Simulation summary

Compound; Space group; Case; Method; Remark; Result; measured
ScGe; #63; +4.5% shear strain between [001] and [100]; PBEsol; without LO-TO splitting; highest zone-center phonon frequency 292 cm⁻¹; -
V6AlSn; Amm2; -; PBEsol; doubtful; "electron-phonon coupling constant λ 0.531; electrons' mean free path at 300 K 1.584 nm"; -
RbRuF6; R-3m; -; LDA; -; net magnetic moment 0.38 μB per atom; -
Ti₂RuSi₂; #71; +1.6% biaxial strain in the (001) plane, other dimensions held; HSE06; without LO-TO splitting; highest zone-center phonon frequency 471 cm⁻¹; -
MgCd₂ZnO₄; #25; -; r2SCAN; without LO-TO splitting; highest zone-center phonon frequency 520 cm⁻¹; -
AuNi₅Sn₂; #139; -; LDA; doubtful: the average over energy may be far from the value at the Fermi level itself, and can even change the other way; density of states within about 0.2 eV of the Fermi level 0.486 states/eV per atom; -
WTiSi₃C₅; #156; -; SevenNet-l3i5 (machine-learned potential); without LO-TO splitting; highest zone-center phonon frequency 816 cm⁻¹; -
Sc3RbCu2O6; C2/m; -; LDA; doubtful; hole mass (harmonic mean over directions) 2.208 m_e; -
Zn₄SnSiO₈; #216; -; r2SCAN; without LO-TO splitting; highest zone-center phonon frequency 777 cm⁻¹; -
Pb₃S₂Se; #15; -2.4% biaxial strain in the (001) plane; r2SCAN; -; volume 26.9 Å³ per atom; -
Ba2AlNbO6; Fm-3m; at 6 GPa; r2SCAN; -; volume 12.3 Å³ per atom; -
Au₄Co₃; #139; -; PBEsol; -; volume 14.3 Å³ per atom; -
AgHSe; Aem2; -; HSE06+D3(BJ); doubtful: it relaxed to a cell whose proportions differ from the given one's by over 8%; lowest optical phonon at the zone centre (negative if imaginary) 42.37 cm⁻¹; -
BaTeBr; #71; -; HSE06; -; computed smallest direct gap 1.698 eV; -
Nb₂CrMn; #225; -1% uniaxial strain along [001]; PBEsol; -; volume 14.0 Å³ per atom; -
NbRuGe; #187; -; rMS-RPBEl; -; volume 15.3 Å³ per atom; -
Al₅P₃BiSb; #160; -; r2SCAN+SOC; -; density of states within about 0.2 eV of the Fermi level 0.069 states/eV per atom; -
HfZrSe₂Te₂; #156; -; rVV10; -; "density of states within about 0.2 eV of the Fermi level 0.201 states/eV per atom; shear modulus (Hill average) 19.23 GPa; Young's modulus (Hill average) 47.87 GPa; elastic constant C11 83.00 GPa; elastic constant C12 18.98 GPa; elastic constant C13 13.42 GPa"; -
SrCaSc₂Sb₂O₂; #25; -; r2SCAN; -; formation energy -2.26 eV per atom; -
BiSbAs2; R3m; -; HSE06+D3(BJ); -; bulk modulus 40 GPa; -
Be₃CdZn₃S₇; #160; -; PET-OMAD-S (machine-learned potential); -; formation energy -0.85 eV per atom; -
LiSbTe₂; #99; -; HSE06; -; volume 29.0 Å³ per atom; -
AlGaSe₅; #82; -; HSE06; without LO-TO splitting; highest zone-center phonon frequency 387 cm⁻¹; -
BaLaAuTe₃; #63; -; r2SCAN; -; formation energy -1.55 eV per atom; -
SrPb₃S₄; #166; -; Hartree-Fock+SOC; -; computed smallest direct gap 5.978 eV; -
V₄FeW₃; #229; +1.8% shear strain between [110] and [001]; r2SCAN; -; lowest optical phonon at the zone centre (negative if imaginary) 139.9 cm⁻¹; -
BaSrMg₄Au₂Ag₂; #38; -; MACE-MPA-0 (machine-learned potential); -; "transverse speed of sound in a polycrystal 1.638 km/s; elastic Debye temperature 185.0 K"; -
N; P42/mnm; at 3 GPa; HSE06+D3; -; computed smallest direct gap 8.807 eV; N2 (Pa-3): optical gap 8.5 eV (film, 6 K, VUV absorption)
HfTiMnCo; P4mm; -; HSE03; without LO-TO splitting; highest zone-center phonon frequency 332 cm⁻¹; -
AgPbSeF; P4/nmm; -1% biaxial strain in the (001) plane; PBEsol; -; "lowest optical phonon at the zone centre (negative if imaginary) 40.06 cm⁻¹; mean electronic relative permittivity 10.43; long-wavelength refractive index (mean over directions) 3.229"; -
Sr₃La₃AlGa₂Si₃; #5; -; rVV10; doubtful: it includes the strain energy of another functional's geometry; formation energy -0.50 eV per atom; -
TiAl; #123; -; r2SCAN; -; "lattice constant a 2.814 Å; lattice constant c 12.58 Å; density 3.743 g/cm³; mean distance to the nearest neighbour 2.814 Å"; TiAl (γ, P4/mmm): density 3.83 g/cm³